When MoAl5 (P6322) is measured, a = 4.912, c = 8.86 Å (diffraction). When MoAl5 (phase not stated) is measured, the density is 3.981 g/cm³ (X-ray). r²SCAN predicts that MoAl5 (P6322) has a lattice constant a of 4.870 Å, a length of lattice vector c of 8.826 Å, a D_calc of 4.229 g/cm3 and a mean nearest-neighbor separation of 2.737 Å.

LDA predicts that MgSn2S2Se (I4/mmm) has an electron band mass of 0.26 mₑ.